Simulation summary

We ran PBEsol on a (11-21) slab of CrGe2 (P6222) (NSP calculation) and found that its surface energy γ is 1.28 J/m2.

When Hf6C (P-31m) is calculated with LDA, the bulk modulus is 133 GPa.

We ran r²SCAN on Pd8Co (I4/mmm) and found that its net magnetic moment μ is 0.52 μB per atom.

We ran r2SCAN+rVV10 on Bi4Cd3As2 (P-1) and found that its bulk modulus is 33 GPa.

When ScTaP2O12S (Cc) is calculated with r²SCAN, the net magnetic moment μ is 0.00 μB per atom.

We ran r²SCAN on Ba5B3O9F (Pnma) and found that its enthalpy of formation is -3.14 eV/atom.

We ran r2SCAN+U on CrMg8Cu15O32 (C2/m) and found that its density ρ is 4.63 g/cm3 and its E_compound − E_competing phases is 132 meV per atom.

We ran a hydrogen-like model (on r2SCAN's band mass) on interstitial Br in Hg2Ge2AsP3 (C2) (remark: a hydrogen-like estimate) and found that its donor ionization energy is 0.00 eV and its energy separation between the deepest defect level and the nearest band edge is 0.00 eV.

We ran r²SCAN on Ta2HfN4 (Cmcm) and found that its density ρ is 12.77 g/cm3, its E_compound − E_competing phases is 56 meV per atom, its cohesive energy of the solid is 7.35 eV/atom and its DOS(EF) is 0.36 per eV per atom.

When calcium dissolved at low concentration in Hf6C2N3 (P-31m) is calculated with r²SCAN, the enthalpy of solution of Ca is 2.66 eV, the enthalpy of solution of Ca at saturation is 2.66 eV and the change in supercell volume due to one Ca atom is 4.8 Å³.

We ran r²SCAN on Mo2W (Fmmm) and found that its density ρ is 13.21 g/cm3, its E_compound − E_competing phases is 6 meV per atom, its cohesive energy of the solid is 6.41 eV/atom and its DOS(EF) is 0.48 per eV per atom.

In the lab, Ta5Si3 (I4/mcm) shows a volume of 15.44 Å³/atom (diffraction). We ran r²SCAN on alpha-pentatantalum trisilicide and found that its cell volume per atom is 15.8 A^3/atom.

We ran PBEsol on a (10-17) slab of geikielite (magnesium metatitanate) and found that its surface energy γ is 1.09 J/m2.

We ran r²SCAN on a (102) slab of Ga2ZnSiAs4 (I-42m) (remark: on (102), next to As and Ga) and found that its r²SCAN barrier height ΔE‡ for dissociating adsorbed H2 is 0.59 eV, its dissociative adsorption barrier of gas-phase H2 (r2SCAN) is 0.543 eV, its r²SCAN co-adsorption energy of adjacent H2 fragments is -0.33 eV and its transition-state energy ETS for dissociative adsorption of H2 (r²SCAN) is 0.54 eV.

We ran r²SCAN on GaCoFe4 (P4/mmm) and found that its cell volume per atom is 11.9 A^3/atom.

We ran r2SCAN+rVV10 on a (100) slab of WNb3Se8 (Cm) and found that its surface energy γ is 0.20 J/m2.

We ran r²SCAN on lithium dissolved at low concentration in TiScN2 (R-3m) and found that its enthalpy of solution of Li is -1.21 eV, its enthalpy of solution of Li at saturation is 0.26 eV and its change in supercell volume due to one Li atom is -3.3 Å³.

When CoLa2 (C2/m) is calculated with r2SCAN+rVV10, the density ρ is 6.72 g/cm3, the E_compound − E_competing phases is 60 meV per atom, the cohesive energy of the solid is 4.47 eV/atom and the DOS(EF) is 0.62 per eV per atom.

When Ti2MoHg (Fm-3m) is calculated with r²SCAN, the density ρ is 9.69 g/cm3, the E_compound − E_competing phases is 130 meV per atom, the cohesive energy of the solid is 3.92 eV/atom and the DOS(EF) is 0.82 per eV per atom.

When a (40-3) slab of Pb2BrCl3 (C2/m) is calculated with r2SCAN+rVV10, the surface energy γ is 0.15 J/m2.

We ran r²SCAN on a (02-21) slab of SrSi4O9 (P321) (remark: perhaps lowered by a distortion) and found that its surface energy γ is 1.38 J/m2.

We ran r²SCAN on Ca2NiCoN2 (Pmmm) and found that its cell volume per atom is 14.8 A^3/atom.

When Fe5ZrSi3 (Pnma) is calculated with r²SCAN, the net magnetic moment μ is 0.36 μB per atom.

We ran r²SCAN on Ga7Au4Ca3 (Immm) and found that its calculated energy gap is 0.00 eV.